Computed values

compound  symmetry  system  functional  remark  computed band gap [eV]  observed
Sr2OPo  P4/nmm  -  DFT (PBEsol)  -  1.7  -
MoWSi3C5  R3m  -  DFT (PBEsol)  -  0.0  -
Al2GaInP4  P-4m2  -  r2SCAN meta-GGA  -  1.9  -
Ga3La  Pmmn  -  DFT-LDA  -  0.0  -
Sn2NiCuPd  P3m1  -  HSE06 hybrid DFT  -  0.0  -
BeBa2N2  I4/mmm  uniaxial [100] strain of +1.5%  revTPSS  -  0.8  -
V2Rh  Fd-3m  -  DFT-LDA  -  0.0  -
CaIrGaZn  R3m  -  HSE06 hybrid DFT  -  0.0  -
ZrLa2CaO6  R3  -  HSE06 hybrid DFT  -  6.0  -
Ir2TaMg  P4/mmm  -  DFT (PBEsol)  -  0.0  -
ZnLa2Ca  P4/mmm  (100) in-plane biaxial strain of -1.6%  DFT (PBEsol)  -  0.0  -
CdLiP  R-3m  -  HSE06 hybrid DFT  -  1.6  CdLiP (half-Heusler, F-43m): band gap = 1.3 eV
Ga3AlP3Sb  Amm2  -  HSE06 hybrid DFT  -  1.1  -
CdZnPb2SbP3  P1  at 8 GPa  HSE06 hybrid DFT  -  0.4  -
Ba2Au2Ag2SnGe3  C2  -  r2SCAN meta-GGA  -  0.0  -
Mg2NbIn  P4/mmm  -  WC+SOC  -  0.0  -
Y2NBi  P4/nmm  +2% biaxial strain parallel to (110), zero out-of-plane strain  r2SCAN meta-GGA  -  0.0  -
HgTl2SiSe4  I-42m  under 1 GPa  HISS+SOC  -  1.3  -
SrLiAs  P4/nmm  -  DFT-LDA  -  0.8  -
In4P2AsSb  P3m1  -3% biaxial strain in the (0001) plane  r2SCANh+SOC  -  0.5  -
Cd3Ba2Ge  R-3m  -  SCAN+rVV10  -  0.0  -
2H-WSe2  P63/mmc  -  HSE06+D3(BJ)  -  1.5  band gap = 1.2 eV (layer-type)
SiNH6F  R3m  -  vdW-DF3-opt1  -  4.8  -
Ca3AsBrCl2  P4/mmm  -  r2SCAN meta-GGA  -  2.1  -
Al2SrTe4  P4/nbm  (110) in-plane biaxial strain of -2%  mBJ  -  1.9  -
ZnMg2N2  I4/mmm  -  PBE0-1/3  -  2.6  -
AlCuBr4  I-4  -  HSE06 hybrid DFT  -  4.1  AlCuBr4 (P-42c): optical gap = 4.39 eV (powder, diffuse reflectance onset)
Cu3Fe3Sb2As  P-6  -  r2SCAN meta-GGA  not the ground state  0.0  -
GaRbPH  P3m1  -  DD-RSH-CAM  -  2.8  -
TiMoSiGe3  C2  (010) in-plane biaxial strain of -0.75%  r2SCAN meta-GGA  -  0.0  -
AgCuCdSnSeS3  P1  -1.5% biaxial strain in the (010) plane  r2SCAN+D3(BJ)-ATM  -  0.4  -
Be2SSe  P-4m2  -1% biaxial strain in the (100) plane  PBEsol0  -  3.9  -